- olivine-type beryllium aluminate: DFT (r2SCAN) isotropic shear modulus 164 GPa, isotropic Young's modulus 399 GPa, polycrystalline Poisson's ratio ν 0.219, C11 446 GPa, C12 126 GPa, C13 109 GPa; vs measured: shear modulus = 160 GPa (chrysoberyl, single crystal, 298 K, isotropic average), Young's modulus = 446 GPa, Poisson's ratio = 0.3
- Ba3MgTa2O9 in P-3m1, on the r2SCAN+D4 structure: DFT (r2SCAN) optical permittivity ε_opt 4.26
- rocksalt sodium chloride, at the r2SCAN geometry: diffusion Monte Carlo E_coh 3.35 eV per atom; vs measured: cohesive energy = 153 kcal/mol (six-coordinate structure)
- ErAG (erbium aluminum garnet): r2SCAN+D4 compressional wave velocity v_p 7.38 km s⁻¹, transverse sound speed c_T 4.26 km s⁻¹, θ_D 642 K; vs measured: Debye temperature = 630 K
- rocksalt calcium sulfide: vdW-DF3-opt2 TO phonon wavenumber at the Brillouin zone centre 234 cm^-1; vs measured: zone-centre TO phonon = 229 cm⁻¹
- monoclinic iodine monochloride in No. 14: BEEF-vdW volume per atom 41.8 A^3/atom; vs measured: volume = 35.72 Å³/atom (diffraction)
- trigonal platinum diselenide in No. 164: rVV10 (remark: without LO-TO splitting) highest optical phonon frequency at Γ 205 cm^-1
- cubic potassium sulfide in No. 225: MS2 lattice parameter a 7.384 Å; vs measured: a = 7.39 Å (fluorite, X-ray diffraction)
- olivine-type lithium magnesium phosphate: HSE06+D3 calculated bandgap 7.84 eV
- hexagonal close-packed lutetium: rev-vdW-DF2 local spin moment on Lu 0.00 Bohr magnetons
- tetragonal BaCuTeF in No. 129: B3LYP E_form -2.19 eV per atom
- D022 tantalum trialuminide: DFT (r2SCAN) volume per atom 15.6 A^3/atom; vs measured: volume = 15.75 Å³/atom (293 K, diffraction)
- alpha-phosphorus sesquisulfide: r2SCAN+rVV10 E_coh 3.50 eV per atom
- scheelite-type barium molybdate in No. 88: BLYP bulk modulus 52 GPa; vs measured: bulk modulus = 56 GPa (scheelite, high-pressure synchrotron powder X-ray diffraction)
- tetragonal Sr3Cu2Sc2O5S2 in No. 139: r2SCAN+rVV10 E_form -2.70 eV per atom
- rhombohedral chromium(III) sulfate in No. 148: PBE0 local spin moment on Cr 2.44 Bohr magnetons